formula, space group, measured, theory, atomic volume [Å3/atom]
Ta3Sb, Pm-3n, volume 18.24 Å³/atom (diffraction), DFT (PBE), 18.6
Cs2AgBi, Cmcm, -, PET-OMat-S (machine-learned potential), 46.5
willemite-II trisilicon tetranitride, -, "Si3N4 (P63/m): volume 10.40 Å³/atom (295 K, diffraction)", vdW-DF-cx, 9.8
GST-124, R3m, -, DFT-LDA, 29.8
TaSiC2, P3m1, -, DFT (PBE), 12.5
zinc-blende CdTe, F-43m, volume 34.01 Å³/atom (diffraction), PET-MAD-S 1.6 (machine-learned potential), 35.2
Cd2PCl, R3m, -, MACE-MPA-0 (machine-learned potential), 29.2
lanthanum yttriate, P3m1, -, DFT (PBE), 15.2
Mg3HgZn4S8, R3m, -, PET-OMAD-S (machine-learned potential), 21.1
tin(II) sulfide, Pnma, volume 24.31 Å³/atom (diffraction), PET-OMAD-S (machine-learned potential), 23.2
CuGaW2O8, C2/c, -, CHGNet 0.3.0 (machine-learned potential), 11.3
GaInN2, C2/m, -, DFT (PBEsol), 11.0
Ti2VMoSi8, C222, -, PET-OMat-S (machine-learned potential), 13.6
ordered Mg0.8Cd0.2S, I-4m2, -, PET-OMAD-S (machine-learned potential), 23.0
indium(II) selenide, P-1, -, PBE+D3(BJ), 25.7
Na2Li2Se3S, P3m1, -, DFT (PBE), 22.2